Calculated properties

When zinc-blende AlAs (-2.25% biaxial strain in the (001) plane) is calculated with PBE+D3(BJ), the mean atomic volume is 22 Å³/atom. Measurements on unstrained AlAs (F-43m) find a volume of 22.67 Å³/atom (diffraction).
When As2CdO6 (P-31m, No. 162) (+0.75% uniaxial strain along [0001]) is calculated with GGA-PBEsol, the mean atomic volume is 11 Å³/atom. Experiment gives unstrained As2CdO6 (P-31m) a volume of 10.91 Å³/atom (293 K, diffraction).
When SrAlSi (P-6m2) is calculated with PET-MAD-S 1.6 (machine-learned potential), the mean atomic volume is 25 Å³/atom.
When GeSi4Sn (I-4m2, No. 119) (+3% biaxial strain in the (001) plane) is calculated with PET-OMAD-S (machine-learned potential), the mean atomic volume is 23 Å³/atom.
We ran GGA-PBEsol on Cu (Fm-3m) (+1% uniaxial strain along [111]) and found that its mean atomic volume is 11 Å³/atom. Experiment gives unstrained Cu (Fm-3m) a volume of 11.60 Å³/atom (diffraction).
When B1 PbS is calculated with r²SCAN, the mean atomic volume is 27 Å³/atom. Measurements on it find a volume of 25.98 Å³/atom (200 K, diffraction).
When cristobalite-type AsBO4 is calculated with GGA-PBEsol, the mean atomic volume is 12 Å³/atom. As measured, it has a volume of 11.26 Å³/atom (diffraction).
We ran CHGNet 0.3.0 (machine-learned potential) on GaHSnSr (P3m1, No. 156) and found that its mean atomic volume is 23 Å³/atom. When GaHSnSr (P3m1) is measured, the volume is 22.59 Å³/atom (diffraction).
We ran r²SCAN on Al2As2GaP (I-4m2, No. 119) and found that its mean atomic volume is 22 Å³/atom.
We ran PET-OMAD-S (machine-learned potential) on K3Sb (P63/mmc, No. 194) and found that its mean atomic volume is 42 Å³/atom. Experiment gives it a volume of 42.02 Å³/atom (diffraction).
We ran GGA-PBEsol on tetragonal C2La (-1.2% biaxial strain in the (001) plane) and found that its mean atomic volume is 16 Å³/atom. Measurements on unstrained C2La (I4/mmm) find a volume of 16.95 Å³/atom (diffraction).
When 6H-CSi (P63mc, No. 186) (started as P63mc (form 1)) is calculated with GGA-PBEsol, the mean atomic volume is 10 Å³/atom. In experiments on it, the volume is 10.36 Å³/atom (6-layer polytype, diffraction).
We ran GGA-PBEsol on gamma-H2V and found that its mean atomic volume is 6 Å³/atom. When it is measured, the volume is 6.49 Å³/atom (diffraction).
When alpha-H2Mg is calculated with GGA-PBE, the mean atomic volume is 10 Å³/atom. In experiments on it, the volume is 10.27 Å³/atom (diffraction).
When hcp Sc (P63/mmc, No. 194) is calculated with GGA-PBEsol, the mean atomic volume is 24 Å³/atom. Experiment gives Sc (P63/mmc) a volume of 24.97 Å³/atom (diffraction).
When AsNa3 (P63/mmc, No. 194) is calculated with GGA-PBEsol, the mean atomic volume is 25 Å³/atom. When it is measured, the volume is 25.17 Å³/atom (diffraction).
When Al2NiRh (P4/mmm, No. 123) is calculated with DFT-LDA, the mean atomic volume is 12 Å³/atom.
We ran GGA-PBE on CMoNbSi (P-6m2, No. 187) and found that its mean atomic volume is 13 Å³/atom.
We ran GGA-PBE on orthorhombic B2Os (Pmmn, No. 59) (+1.2% biaxial strain in the (010) plane) and found that its mean atomic volume is 9 Å³/atom. Experimentally, unstrained B2Os (Pmmn) has a volume of 9.18 Å³/atom (diffraction).
When CaF2-type Ga2Pt is calculated with optB86b-vdW, the mean atomic volume is 18 Å³/atom. When it is measured, the volume is 17.21 Å³/atom (diffraction).
We ran PET-OMAD-S (machine-learned potential) on GeHfO4 (I41md, No. 109) and found that its mean atomic volume is 11 Å³/atom. Measurements on GeHfO4 (I41/a) find a volume of 10.34 Å³/atom (diffraction).
When HfPtRuSi2 (I-4m2, No. 119) is calculated with revPBE, the mean atomic volume is 16 Å³/atom.
We ran PBE+D4 on As2BGa (R3m, No. 160) (-2.25% biaxial strain in the (0001) plane) and found that its mean atomic volume is 17 Å³/atom.
When w-AlN (at 5 GPa) is calculated with MEAM (force field), the mean atomic volume is 10 Å³/atom. As measured, AlN (P63mc) at ambient pressure has a volume of 10.43 Å³/atom (diffraction).
We ran MEAM (force field) on Al3Pt2 (P-3m1, No. 164) and found that its mean atomic volume is 16 Å³/atom.
We ran GGA-PBEsol on hexagonal B2Hf (at 5 GPa) and found that its mean atomic volume is 10 Å³/atom. When B2Hf (P6/mmm) at ambient pressure is measured, the volume is 9.90 Å³/atom (diffraction).
When AgCl6Cs2Sb double perovskite is calculated with r²SCAN, the mean atomic volume is 31 Å³/atom. Experiment gives it a volume of 30.32 Å³/atom (213 K, diffraction).
We ran PET-OMAD-S (machine-learned potential) on Na (Fm-3m, No. 225) and found that its mean atomic volume is 36 Å³/atom. Experimentally, Na (Im-3m) has a volume of 37.98 Å³/atom (78 K, diffraction).
When AsB2N (P-4m2, No. 115) (+1% biaxial strain in the (100) plane) is calculated with revTPSS, the mean atomic volume is 10 Å³/atom.
We ran r²SCAN on CHfN2Ti2 (P3m1, No. 156) and found that its mean atomic volume is 10 Å³/atom.
When B2 ZrRu (Pm-3m) (+1.5% biaxial strain in the (001) plane) is calculated with r²SCAN, the mean atomic volume is 18 Å³/atom. Experimentally, unstrained ZrRu (Pm-3m) has a volume of 17.21 Å³/atom (diffraction).
We ran PET-MAD-S 1.6 (machine-learned potential) on BInPSb (R3m, No. 160) and found that its mean atomic volume is 22 Å³/atom.